Computed values

* SnGeSi2O8 (Imm2): r2SCAN meta-GGA hole mass (harmonic mean over directions) 1.351 m_e
* tetragonal silver indium tantalum oxide (Ag2InTaO5) (P4mm, tetragonal), at 5 GPa: r2SCAN meta-GGA change in volume -4.519 %
* Mo2ReS5Se, 2D form, in-plane ε_xx = ε_yy = -0.8%: CHGNet 0.3.0 (machine-learned potential) energy relative to the unstrained cell 2.006 meV/atom, mean in-plane stress, positive in tension -1.281 N/m
* CoAgCu3 (Imm2), -1% uniaxial strain along [010]: DFT (PBE) density of states within about 0.2 eV of the Fermi level 0.905 states/eV per atom, spin polarisation near the Fermi level -65.14 %, largest spin moment on one atom 1.617 μB, energy relative to the unstrained cell 0.121 meV/atom, uniaxial stress, positive in tension -0.337 GPa
* NaMo6Se8 (R-3): GFN1-xTB (tight binding) volume 20 Å³/atom; vs measured: volume 20.66 Å³/atom (300 K, diffraction)
* monoclinic niobium tungsten molybdenum oxide (Nb2WMoO8) (C2/m, monoclinic): DFT (PBEsol) (remark: doubtful: it includes the strain energy of another functional's geometry) energy of formation -2.3 eV/atom
* ZrReS3Te (P3m1): PBE+D3(BJ) volume 21 Å³/atom
* HfNbC2 (P4/mmm): r2SCAN meta-GGA density of states within about 0.2 eV of the Fermi level 0.285 states/eV per atom, mean Fermi velocity 7.454 10⁵ m/s
* TiAlO3 (R3c): PET-OMat-S (machine-learned potential) lowest optical phonon at the zone centre (negative if imaginary) 204.3 cm⁻¹
* orthorhombic intermetallic TiTaW2 (Cmm2, orthorhombic): PET-OMat-S (machine-learned potential) lowest optical phonon at the zone centre (negative if imaginary) 67.71 cm⁻¹
* rhombohedral O3Te (R-3c, rhombohedral), ε_biax = -1.5% in the (0001) plane: DFT (PBEsol) lattice constant a 4.891 Å, lattice constant c 13.27 Å, density 6.367 g/cm³, mean distance to the nearest neighbour 1.933 Å, shortest distance from Te to its first shell of neighbours 1.933 Å, longest distance from Te to its first shell of neighbours 1.933 Å; vs measured: unstrained O3Te (R-3c): a = 4.9, c = 13.02 Å (powder X-ray diffraction), density 5.07 g/cm³
* triclinic copper manganese oxide (CuMnO2) (P-1, triclinic), uniaxial [001] strain of +1.5%: DFT (PBE) net moment 0.0 μB/atom
* orthorhombic sodium cadmium antimonide (NaCdSb) (Pnma, orthorhombic): DFT (PBEsol) lattice constant a 7.928 Å, lattice constant b 4.735 Å, lattice constant c 8.422 Å, density 5.403 g/cm³, mean distance to the nearest neighbour 2.975 Å, shortest distance from Cd to its first shell of neighbours 2.861 Å
* monoclinic scandium aluminum nitride (ScAlN2) (C2/m, monoclinic), ε_biax = -1.6% in the (010) plane: CHGNet 0.3.0 (machine-learned potential) volume 10 Å³/atom
* tetragonal intermetallic PtIn2 (I4/mcm, tetragonal), constrained to the PtTl2 lattice: PET-OMat-S (machine-learned potential) bulk modulus 44 GPa
* monoclinic HfO2 (P21/c, monoclinic): MACE-MPA-0 (machine-learned potential) volume 12 Å³/atom; vs measured: volume 11.53 Å³/atom (diffraction)
* TiV2NbO8 (C2/m): PET-OMat-S (machine-learned potential) volume 11 Å³/atom
* orthorhombic hafnium sulfide (HfS2) (Pca21, orthorhombic): MS2 (remark: doubtful: it includes the strain energy of another functional's geometry) energy relative to the P42/nmc structure -150.1 meV/atom
* hexagonal intermetallic Sc2Ta2Al3 (P6/mmm, hexagonal), +1% biaxial strain parallel to (0001), zero out-of-plane strain: DFT (PBE) density of states within about 0.2 eV of the Fermi level 0.581 states/eV per atom
* tetragonal CaHMgN (I-4m2, tetragonal): DFT-LDA calculated band gap 1.4 eV
* MoCoNi2 (Pmmm), on the lattice of MnCoNi2: rev-vdW-DF2 density of states within about 0.4 eV of the Fermi level 1.281 states/eV per atom, largest spin moment on one atom 0.518 μB
* HfS2Se2Sn, 2D form: DFT (PBEsol) (remark: doubtful) work function 6.0 eV
* trigonal O9SeTe2 (P-3m1, trigonal): PET-OMat-S (machine-learned potential) lowest optical phonon at the zone centre (negative if imaginary) -204.8 cm⁻¹
* trigonal Hg2SSe (P3m1, trigonal), ε_biax = +2.4% in the (0001) plane: DFT (PBE) volume 30 Å³/atom